Calculated properties

r²SCAN run on IrCu3 in Pmmn finished: cell volume per atom = 12.4 Å³/atom
r²SCAN run on Zr4Ni2N in Fd-3m finished: cell volume per atom = 16.1 Å³/atom
vdW-DF-cx run on CsCaNdTe₃ in Pmmn, No. 59 finished: cell volume per atom = 37.4 Å³/atom
r2SCAN+rVV10 run on Li₁₉Ga₈C₄₈ in P3̄m1, No. 164 finished: cell volume per atom = 10.2 Å³/atom
r²SCAN run on Y₂FeB₆ in Pbam, No. 55 finished: cell volume per atom = 10.3 Å³/atom
r2SCAN+U run on NiVO₄ in Cmcm, No. 63 finished: cell volume per atom = 11.2 Å³/atom
HSE06 run on Tl₂Ca₂O₅ in Cmc2₁, No. 36 finished: cell volume per atom = 14.1 Å³/atom
r²SCAN run on V₃AuC₂ in P3̄m1, No. 164, ISPIN = 1 finished: cell volume per atom = 11.3 Å³/atom
r2SCAN+rVV10 run on Be₄PTe₂I in I4̄2m, No. 121 finished: cell volume per atom = 21.1 Å³/atom
r²SCAN run on orthorhombic-I ZrO2 in Pbca finished: cell volume per atom = 11.8 Å³/atom [measured: ZrO2 (P21/c): volume 11.70 Å³/atom (diffraction)]
r²SCAN run on Ca₃LaH₉ in P3m1, No. 156 finished: cell volume per atom = 12.8 Å³/atom
r2SCAN+rVV10 run on ordered GeTe₀.₅Se₀.₅ in P6₃mc, No. 186 finished: cell volume per atom = 26.0 Å³/atom
r²SCAN run on Zr₅AgHg₂ in I4/mcm, No. 140 finished: cell volume per atom = 21.7 Å³/atom
r2SCAN+rVV10 run on Sc₂In₂S in R3̄m, No. 166 finished: cell volume per atom = 22.3 Å³/atom
r²SCAN run on AgZn₆AlTe₂S₆ in Cm, No. 8 finished: cell volume per atom = 22.2 Å³/atom
HSE06 run on ZnBeSe₂ in I4̄2d, No. 122 finished: cell volume per atom = 19.9 Å³/atom
r²SCAN run on aluminium orthovanadate in P1̄, No. 2 finished: cell volume per atom = 11.8 Å³/atom
r²SCAN run on NbCu₃Pb₁₀ in I4/m, No. 87 finished: cell volume per atom = 25.2 Å³/atom
r2SCAN+U run on FeAs₂O₄ in P4₂/mbc, No. 135 finished: cell volume per atom = 14.6 Å³/atom
r2SCAN+rVV10 run on Os2WAl in Fm-3m, no spin finished: cell volume per atom = 14.3 Å³/atom
r²SCAN run on ordered ZrSe₁.₅S₁.₅ in Pm, No. 6 finished: cell volume per atom = 23.4 Å³/atom
r2SCAN+rVV10 run on Ba₇Ag₂Bi in Cmc2₁, No. 36 finished: cell volume per atom = 46.6 Å³/atom
r²SCAN run on AuAlSi in F4̄3m, No. 216 finished: cell volume per atom = 17.7 Å³/atom
r2SCAN+rVV10 run on CuNbMo₂Se₆ in Cmc2₁, No. 36 finished: cell volume per atom = 20.0 Å³/atom
r2SCANh run on Sr₇Ag₇CuHg(AsO₄)₈ in P1, No. 1 finished: cell volume per atom = 14.8 Å³/atom
PBEsol run on Cu8TiTe4I4 in F-43m finished: cell volume per atom = 24.6 Å³/atom
r²SCAN run on ordered Hf₀.₅Ti₀.₅Al in I4/mmm, No. 139 finished: cell volume per atom = 17.4 Å³/atom
r²SCAN run on LiCu₂Si in Fm3̄m, No. 225 finished: cell volume per atom = 11.6 Å³/atom [measured: volume 12.04 Å³/atom (diffraction)]
r2SCAN+U run on KAg₂₃Ni₇AuF₄₈ in P1̄, No. 2 finished: cell volume per atom = 13.7 Å³/atom
r²SCAN run on CsTa₃Se₃ in P6₃/m, No. 176 finished: cell volume per atom = 28.0 Å³/atom
r²SCAN run on NdYBI₂Br₆ in P1, No. 1 finished: cell volume per atom = 42.3 Å³/atom
HSEsol run on Ag₃Mg₈InGa₄Se₁₆ in P4̄m2, No. 115 finished: cell volume per atom = 25.8 Å³/atom